Simulation summary

In2ZnAg2S5 (Cm, no. 8) was studied in hybrid DFT (HSE06), where its calculated minimum direct energy gap equals 1.24 eV and its calculated SOC-corrected band gap equals 1.24 eV. Within hybrid DFT (HSE06), MoBi6O12 (R-3, no. 148) is found to have a calculated minimum direct energy gap of 2.89 eV. ZnBeO2 (Pna21) was studied in hybrid DFT (HSE06), where its calculated minimum direct energy gap equals 4.78 eV, its mass per unit volume equals 4.90 g/cc and its decomposition energy ΔE_d (compound minus competing phases) equals 35 meV per atom. GdAsTe (Pnma, no. 62) was studied in hybrid DFT (HSE06), where its calculated minimum direct energy gap equals 0.56 eV. tetragonal BiLaOS2 was studied in HSE06+D3, where its calculated minimum direct energy gap equals 1.17 eV, its calculated SOC-corrected band gap equals 0.61 eV, its mass per unit volume equals 6.51 g/cc and its decomposition energy ΔE_d (compound minus competing phases) equals 9 meV per atom. When it is measured, the band gap is 1.1 eV (layered BiS2-type, ceramic, 300 K, ultraviolet photoemission) and the band gap is 1.0 eV (tetragonal layered, CeOBiS2 type, powder, diffuse reflectance). CdAg2SiSe2S2 (C2, no. 5) was studied in hybrid DFT (HSE06), where its calculated minimum direct energy gap equals 1.84 eV, its calculated SOC-corrected band gap equals 1.68 eV, its mass per unit volume equals 4.98 g/cc and its decomposition energy ΔE_d (compound minus competing phases) equals 33 meV per atom. Within hybrid DFT (HSE06), CdSiN2 (Pna21) is found to have a calculated minimum direct energy gap of 3.34 eV. Within hybrid DFT (HSE06), V2Ba3O7 (I4/mmm, no. 139) is found to have a calculated minimum direct energy gap of 2.28 eV, a mass per unit volume of 6.23 g/cc and a decomposition energy ΔE_d (compound minus competing phases) of 71 meV per atom. Within hybrid DFT (HSE06), GaCdSbSe (Pca2_1, no. 29) is found to have a calculated minimum direct energy gap of 1.17 eV. Within hybrid DFT (HSE06), Hg2MgSe3 (Imm2, no. 44) is found to have a calculated minimum direct energy gap of 0.97 eV and a calculated SOC-corrected band gap of 0.87 eV. GaCdSbS (Pca2_1, no. 29) was studied in hybrid DFT (HSE06), where its calculated minimum direct energy gap equals 1.40 eV. boron monoselenide (BSe) (R-3m, no. 166) was studied in hybrid DFT (HSE06), where its calculated minimum direct energy gap equals 3.92 eV and its calculated SOC-corrected band gap equals 2.61 eV. CdNa2SiO4 (Pc, no. 7) was studied in hybrid DFT (HSE06), where its calculated minimum direct energy gap equals 4.27 eV. BaZnAsF (P4/nmm) was studied in hybrid DFT (HSE06), where its calculated minimum direct energy gap equals 1.00 eV. Ba3BO3P (P6_3/mmc, no. 194) was studied in hybrid DFT (HSE06), where its calculated minimum direct energy gap equals 2.52 eV. Within hybrid DFT (HSE06), tristrontium tungstate (Sr3WO6) (P2_1/c, no. 14) is found to have a calculated minimum direct energy gap of 4.79 eV, a calculated SOC-corrected band gap of 4.56 eV, a mass per unit volume of 6.13 g/cc and a decomposition energy ΔE_d (compound minus competing phases) of -27 meV per atom. monoclinic BaBiO3 (C2/m) was studied in r2SCANh, where its calculated minimum direct energy gap equals 1.94 eV, its mass per unit volume equals 7.97 g/cc and its decomposition energy ΔE_d (compound minus competing phases) equals -22 meV per atom. In experiments on BaBiO3 (orthorhombic), the density is 7.88 g/cm³. InZn2AgTe4 (I-4, no. 82) was studied in hybrid DFT (HSE06), where its calculated minimum direct energy gap equals 1.29 eV. Within hybrid DFT (HSE06), rubidium tetraperoxotantalate (Rb3Ta(O2)4) (I-42m, no. 121) is found to have a calculated minimum direct energy gap of 5.62 eV. Within hybrid DFT (HSE06), Ba3Zn3(TeO6)(PO4)2 (P321) is found to have a calculated minimum direct energy gap of 5.12 eV, a calculated SOC-corrected band gap of 5.05 eV, a mass per unit volume of 5.09 g/cc and a decomposition energy ΔE_d (compound minus competing phases) of -22 meV per atom. Within hybrid DFT (HSE06), IrMgF6 (R-3, no. 148) is found to have a calculated minimum direct energy gap of 2.19 eV. Rb4LuBiI10O30 (C2, no. 5) was studied in r2SCANh, where its calculated minimum direct energy gap equals 4.38 eV, its calculated SOC-corrected band gap equals 4.05 eV, its mass per unit volume equals 5.24 g/cc and its decomposition energy ΔE_d (compound minus competing phases) equals 6 meV per atom. Within hybrid DFT (HSE06), HfTi3O8 (P-1) is found to have a calculated minimum direct energy gap of 4.18 eV and a calculated SOC-corrected band gap of 4.06 eV. Within HSE06+D3, BiTmTe3 (R3m, no. 160) (remark: 4f levels left out) is found to have a calculated minimum direct energy gap of 1.26 eV.